[r²SCAN+rVV10] Cs2ZnSnTe4 (C2/c), (11-1) surface: E_surf = 0.25 J/m²
[the Boltzmann equation for a metal (r²SCAN, scaled by Ziman's formula, with PBEsol's spin-orbit correction)] Pt5Zn4Ga (Cmmm), spin-orbit: if heavy: ρph(77 K) from Ziman's formula (r2SCAN, with any SOC correction) = 1.03 μΩ·cm
[r²SCAN+U] orthorhombic cesium cadmium titanium oxide (Cs₂CdTiO₄) (Pca2₁, no. 29): crystal density = 5.00 g/cm3, E_hull (compound itself excluded from the hull) = 22 meV atom⁻¹
[r²SCAN] rhombohedral PbBO₃ (R3̄c, no. 167): calculated energy gap = 0.00 eV
[r²SCAN+rVV10] AuScO2 (R-3m): enthalpy of formation = -2.46 eV per atom
[r²SCAN+U] rhombohedral Ni₇GeO₁₂ (R3, no. 146): atomic volume = 9.2 Å3/atom
[r²SCAN+U] NiMnF6 (R-3), (01-12) surface: ionisation energy = 9.59 eV
[r²SCAN] AlSi8As (R3m): modulus of rigidity (G) = 62 GPa, elastic modulus = 152 GPa
[r²SCAN] rhombohedral Ba₂Pd intermetallic (R3̄m, no. 166): intermediate-to-maximum principal plasma frequency ratio = 0.99, flat-surface absorptance averaged over the solar spectrum = 53 %, visible light transmittance of a film 10 nm thick = 48 %, Q_LSP (−ε′/ε″) at 633 nm = 0.17, power reflection coefficient at 633 nm = 47 %, reflectance difference between polarizations at 633 nm = 4 points
[DD-RSH-CAM with spin-orbit coupling] orthorhombic lithium tantalum niobium oxide (Li₂TaNbO₄) (Pmma, no. 51): calculated energy gap = 2.73 eV
[r²SCAN] tetragonal Zn₂SiO₄ (I4̄2m, no. 121): modulus of rigidity (G) = 37 GPa, elastic modulus = 99 GPa
[r²SCAN] tetragonal cobalt aluminum silicide (CoAl₄Si) (I4/mcm, no. 140): enthalpy of formation = -0.18 eV per atom
[r²SCAN] cubic La₂O₃ (Ia3̄, no. 206): atomic volume = 18.4 Å3/atom; vs observed: volume 18.62 Å³/atom (diffraction)
[HSE06, with r²SCAN's spin-orbit correction] tetragonal Ba₂InHO₃ (P4/nmm, no. 129), wavelength: 266, thickness: 1200, diameter: 40, bias: 3, gap: HSE06, bands: semilocal: calculated photodiode band gap = 3.67 eV
[r²SCANh] tetragonal Sr₆PbFe₄O₁₀Br₄Cl₂ (P4̄m2, no. 115): atomic volume = 19.2 Å3/atom
[r²SCAN] cubic YMgAu₄ intermetallic (F4̄3m, no. 216): atomic volume = 19.9 Å3/atom
[r²SCAN] orthorhombic Cs₂AlTi₂BO₈(0 1 0) (Pna2₁, no. 33): ionisation energy = 6.42 eV
[r²SCAN+rVV10] tetragonal Mg₄GeSe₅ (I4/m, no. 87): enthalpy of formation = -1.19 eV per atom
[r²SCAN+rVV10] Cs2Pt (P63/mmc): atomic volume = 36.0 Å3/atom
[r²SCAN, at 300 K with vibrations] rhombohedral Rb₃KLi₂Fe₂F₁₂ (R3m, no. 160): mean atomic volume at T = 300 K (r²SCAN, lattice vibrations included) = 14.49 Å3/atom
[r²SCAN+rVV10] Li2MgSe2 (R3m): enthalpy of formation = -1.39 eV per atom
[r²SCAN] LiAuGe2Cl6 (P1): net magnetic moment μ = 0.00 Bohr magnetons per atom
[r²SCAN+rVV10] rhombohedral magnesium boride (Mg₃B₂) (R3̄m, no. 166): crystal density = 2.17 g/cm3, E_hull (compound itself excluded from the hull) = 21 meV atom⁻¹, cohesive energy of the solid = 3.70 eV per atom, density of states at the Fermi energy = 0.22 per eV per atom
[r²SCAN] rhombohedral CdInSbTe (R3m, no. 160): modulus of rigidity (G) = 18 GPa, elastic modulus = 48 GPa